{"formula": "V-Fe-Cu compound VFeCu4", "sg": "Cmmm, no. 65", "xc": "MGGAC", "remark": "doubtful", "total magnetic moment per atom [Bohr magnetons per atom]": 0.00}
{"formula": "Fe-Ni compound Fe3Ni5", "sg": "R-3m, no. 166", "case": "(0001)-plane biaxial strain: +1.6%, cell clamped out of plane", "xc": "r²SCAN", "total magnetic moment per atom [Bohr magnetons per atom]": 1.52}
{"formula": "Mn-Au-Ag compound MnAu6Ag2", "sg": "C2/m, no. 12", "case": "under biaxial strain of -2.4% in the (100) plane", "xc": "r²SCAN", "total magnetic moment per atom [Bohr magnetons per atom]": 0.49}
{"formula": "ludlockite PbFe4As10O22", "case": "under biaxial strain of +0.5% in the (001) plane", "xc": "r²SCAN", "remark": "not the ground state", "total magnetic moment per atom [Bohr magnetons per atom]": 0.54}
{"formula": "AgCu2MnSe4 (silver copper manganese selenide)", "sg": "P1, no. 1", "xc": "r²SCAN", "total magnetic moment per atom [Bohr magnetons per atom]": 0.27}
{"formula": "NaSr2Fe2N3", "sg": "Cc", "xc": "HSE", "total magnetic moment per atom [Bohr magnetons per atom]": 0.00}
{"formula": "Ru-Rh compound Ru5Rh3", "sg": "Im-3m, no. 229", "xc": "AM05", "total magnetic moment per atom [Bohr magnetons per atom]": 0.17}
{"formula": "Co5Ge (cobalt germanide)", "sg": "P-3m1, no. 164", "case": "under 2.5 GPa pressure", "xc": "GGA-PBEsol", "total magnetic moment per atom [Bohr magnetons per atom]": 1.12}
{"formula": "Cr4Zn2CAs", "sg": "P-3m1, no. 164", "xc": "HISS", "total magnetic moment per atom [Bohr magnetons per atom]": 1.97}
{"formula": "PbVO2H", "sg": "P4/mmm, no. 123", "xc": "PBEsol+U", "total magnetic moment per atom [Bohr magnetons per atom]": 0.00}
{"formula": "Hf4FeAl2O (hafnium iron aluminum oxide)", "sg": "P-3m1, no. 164", "xc": "GGA-PBEsol", "total magnetic moment per atom [Bohr magnetons per atom]": 0.02}
{"formula": "Co-Pt compound Co2Pt", "sg": "C2/m, no. 12", "case": "FM configuration", "xc": "r²SCAN", "total magnetic moment per atom [Bohr magnetons per atom]": 1.36}
{"formula": "CsAuMnTe2 (cesium gold manganese telluride)", "sg": "Cmme, no. 67", "case": "120° spiral magnetic order", "xc": "GGA-PBEsol", "total magnetic moment per atom [Bohr magnetons per atom]": 0.00}
{"formula": "LaCr2Si2 (lanthanum chromium silicide)", "sg": "I4/mmm, no. 139", "case": "[110] axis strained by +1.6%, remaining dimensions unchanged", "xc": "GGA-PBEsol", "total magnetic moment per atom [Bohr magnetons per atom]": 0.00}
{"formula": "Ti2CoN2 (titanium cobalt nitride)", "sg": "I4/mmm, no. 139", "xc": "r²SCAN", "remark": "doubtful", "total magnetic moment per atom [Bohr magnetons per atom]": 0.15}
{"formula": "Co-Ru-Pd compound CoRu2Pd", "sg": "P4/mmm, no. 123", "xc": "TASK", "remark": "doubtful", "total magnetic moment per atom [Bohr magnetons per atom]": 0.85}
{"formula": "Ta2V2Cr7FeMo4", "sg": "I-42m, no. 121", "xc": "HLE17", "remark": "doubtful", "total magnetic moment per atom [Bohr magnetons per atom]": 1.62}
{"formula": "Ag-Rh-Co compound Ag3RhCo6", "sg": "P3m1, no. 156", "xc": "HSE", "total magnetic moment per atom [Bohr magnetons per atom]": 1.34}
{"formula": "ScVO3 (scandium vanadium oxide)", "sg": "Pnma, no. 62", "case": "+1% [010] uniaxial strain", "xc": "r²SCAN", "total magnetic moment per atom [Bohr magnetons per atom]": 0.40}
{"formula": "1:2 ordered perovskite Ba3NiNb2O9", "xc": "r²SCAN", "total magnetic moment per atom [Bohr magnetons per atom]": 0.13, "observed": "saturation moment per atom 0.1467 μB (polycrystal, in a saturating field, 1.4 K, high-field DC magnetization)"}
{"formula": "Pb2CrReO6 (lead chromium rhenium oxide)", "sg": "Fm-3m, no. 225", "xc": "r²SCAN", "remark": "doubtful", "total magnetic moment per atom [Bohr magnetons per atom]": 0.10}
{"formula": "B2 NiMn", "case": "+1% [001] uniaxial strain", "xc": "WC", "total magnetic moment per atom [Bohr magnetons per atom]": 2.14}
{"formula": "In2TiFCl4", "sg": "P4/mmm", "xc": "r²SCAN", "total magnetic moment per atom [Bohr magnetons per atom]": 0.12}
{"formula": "Mn-Au compound MnAu2", "sg": "I4/mmm, no. 139", "xc": "LDA", "total magnetic moment per atom [Bohr magnetons per atom]": 1.27, "observed": "saturation moment per atom 1.16 μB (in a saturating field, field-induced ferromagnetic state, above 20 kOe)"}
{"formula": "Ir-Rh-Co compound Ir3RhCo6", "sg": "P3m1, no. 156", "xc": "r²SCAN", "total magnetic moment per atom [Bohr magnetons per atom]": 1.28}
{"formula": "Fe2Si", "sg": "P4/mmm", "case": "spins alternating (110) planes", "xc": "GGA-PBEsol", "total magnetic moment per atom [Bohr magnetons per atom]": 0.00}
{"formula": "NaFeO6I", "sg": "P312, no. 149", "case": "under 5 GPa pressure", "xc": "LDA+U", "total magnetic moment per atom [Bohr magnetons per atom]": 0.44}
{"formula": "CuMnO2 (copper manganese oxide)", "sg": "P-1, no. 2", "case": "-2% [100] uniaxial strain", "xc": "r²SCAN", "total magnetic moment per atom [Bohr magnetons per atom]": 0.00}
{"formula": "Ti-Co compound TiCo7", "sg": "P-6m2, no. 187", "xc": "r²SCAN", "remark": "doubtful", "total magnetic moment per atom [Bohr magnetons per atom]": 1.21}
{"formula": "Ti2Cr2C3", "sg": "R-3m", "case": "on the lattice of Ti2Mo2C3", "xc": "GGA-PBEsol", "total magnetic moment per atom [Bohr magnetons per atom]": 0.42}
{"formula": "Mn3Ge (manganese germanide)", "sg": "Pm-3m, no. 221", "case": "FM configuration", "xc": "HSE", "total magnetic moment per atom [Bohr magnetons per atom]": 2.38, "observed": "Mn3Ge (D0_22, I4/mmm): saturation moment per atom 0.23 μB (298 K, composition Mn3.4Ge)"}
{"formula": "L10 CoPt", "sg": "P4/mmm, no. 123", "case": "(001)-plane biaxial strain: -2.25%, cell clamped out of plane", "xc": "WC", "total magnetic moment per atom [Bohr magnetons per atom]": 1.05, "observed": "unstrained CoPt (P4/mmm): net moment 1.2 μB/atom"}